{"compound": "CuAgB2S4", "space_group": "I-4", "method": "DFT-PBEsol", "calculated bandgap [eV]": 1.83}
{"compound": "Au2Bi3", "space_group": "P6_3/mmc", "method": "DFT-HSE06", "calculated bandgap [eV]": 0.00}
{"compound": "CdZnTe2", "space_group": "P3m1", "method": "DFT (LDA)", "calculated bandgap [eV]": 0.84}
{"compound": "Cr2NiAu", "space_group": "P4/mmm", "system": "ε_[110] = -1.2%, uniaxial", "method": "PBEsol+DMFT", "calculated bandgap [eV]": 0.00}
{"compound": "tetragonal InTe", "space_group": "I4/mcm", "system": "ε_[001] = +1.6%, uniaxial", "method": "HISS", "calculated bandgap [eV]": 0.46, "expt.": "unstrained InTe (tetragonal TlSe-type, I4/mcm): band gap 0.4 eV (77 K, scanning tunnelling spectroscopy)"}
{"compound": "MnPd2Ga", "space_group": "Fm-3m", "method": "DFT (LDA)", "calculated bandgap [eV]": 0.00}
{"compound": "TiZnGa", "space_group": "P6_3/mmc", "method": "PBEsol+DMFT", "calculated bandgap [eV]": 0.00}
{"compound": "ScRuIn5", "space_group": "P4/mmm", "method": "WC", "calculated bandgap [eV]": 0.00}
{"compound": "IrCo2NiGe4", "space_group": "Pm", "method": "DFT-PBEsol", "calculated bandgap [eV]": 0.00}
{"compound": "SrCaAs4", "space_group": "C2/m", "method": "AM05", "calculated bandgap [eV]": 0.00}
{"compound": "LaCdPS", "space_group": "R-3m", "method": "vdW-DF", "calculated bandgap [eV]": 0.64}
{"compound": "PdPtBi2O8", "space_group": "P2/m", "system": "-1% biaxial strain in the (100) plane", "method": "PBEsol+DMFT", "calculated bandgap [eV]": 0.00}
{"compound": "Li2CdSiS2Se2", "space_group": "Cc", "system": "+0.75% (001) biaxial strain", "method": "HSE12", "calculated bandgap [eV]": 3.32}
{"compound": "Sr2Ni3ZnGe4", "space_group": "P-4m2", "system": "on the lattice of Sr2Pt3ZnGe4", "method": "DFT-HSE06", "calculated bandgap [eV]": 0.00}
{"compound": "Ba2CoPtN", "space_group": "P4/mmm", "system": "at 6 GPa", "method": "DFT-PBEsol", "calculated bandgap [eV]": 0.00}
{"compound": "Cu3Ag", "space_group": "Pm-3m", "system": "on the lattice of Pt3Ag", "method": "N12-SX", "calculated bandgap [eV]": 0.00}
{"compound": "RbZn2Br5", "space_group": "C2", "method": "r²SCAN+D3(BJ)", "calculated bandgap [eV]": 4.06}
{"compound": "PdCu8", "space_group": "I4/mmm", "method": "PBEsol+SOC", "calculated bandgap [eV]": 0.00}
{"compound": "Ti4Ru6Bi2SbAs", "space_group": "Cm", "method": "DFT-r2SCAN", "calculated bandgap [eV]": 0.44}
{"compound": "ScAuNiGa", "space_group": "P6_3mc", "method": "DFT-HSE06", "calculated bandgap [eV]": 0.00}
{"compound": "MgCu2SiSSe3", "space_group": "Cm", "system": "-1.6% biaxial strain in the (001) plane", "method": "DD-r²SCANH", "calculated bandgap [eV]": 2.51}
{"compound": "CH7N7O4", "space_group": "Pc", "system": "+1.5% biaxial strain in the (001) plane, other dimensions held", "method": "HSE06+D3", "calculated bandgap [eV]": 3.98}
{"compound": "Co6NiTa2V2", "space_group": "P3m1", "system": "-4.5% biaxial strain in the (0001) plane, other dimensions held", "method": "DFT-HSE06", "calculated bandgap [eV]": 0.00}
{"compound": "RbLiH2Br2Cl2", "space_group": "C2", "system": "+2.4% uniaxial strain along [010], other dimensions held", "method": "HSEsol", "calculated bandgap [eV]": 5.57}